First-principles data

crystal, symmetry, case, method, remark, result, experimental value
MgVN2, "R-3m, rhombohedral", spins alternating (11-20) planes, HSE, "doubtful: the cells may be in different spin or electronic states, so their differences needn't come from the stated change", calculated energy gap 0.3 eV, -
Heusler TiCo2Al, -, +3% uniaxial strain along [001], HSE, doubtful, DOS within ~0.2 eV of EF 0.202 states/eV per atom; spin polarisation in the vicinity of the Fermi level 97.54 %; maximum local spin moment 1.096 μ_B, unstrained TiCo2Al (Fm-3m): ordered moment 0.35 μB (for Co)
Ge3Si3N8, R3, -1.5% biaxial strain in the (0001) plane, GGA-PBEsol, -, "minimum optical phonon frequency ω_min at the Γ point (imaginary modes negative) 168.3 1/cm; orientationally averaged electronic relative permittivity εr,∞ 5.137; n_avg (long-wavelength limit, mean over directions) 2.267; signed birefringence (nε − nω) 0.036", -
ordered Mg0.2Cd0.8S0.6Se0.4, "C2/m, monoclinic", -, GGA-PBEsol, -, cell volume per atom 20 A^3/atom, -
Ti3V3MoNi, R-3, -, r²SCAN, -, "ρ_calc 6.491 g/cm³; average distance from each atom to its closest neighbor 2.443 angstrom; length of lattice vector a 6.852 angstrom; lattice parameter c 17.03 angstrom; ⟨dNN⟩ (Ni site, 12-fold coordination) 2.706 angstrom", -
Zr2AgNi3In2, "P-4m2, tetragonal", "+3% uniaxial strain along [001], other dimensions held", PET-OMat-S (machine-learned potential), -, "total energy per atom referenced to zero strain 6.596 meV per atom; σ (uniaxial, tension positive) 4.081 GPa", -
WMo2TaO8, "P2/m, monoclinic", -, PET-MAD-S 1.6 (machine-learned potential), -, bulk modulus 266 GPa, -
Y2AuAg3, "P4mm, tetragonal", -, DFT-LDA, -, DOS within ~0.2 eV of EF 0.392 states/eV per atom, -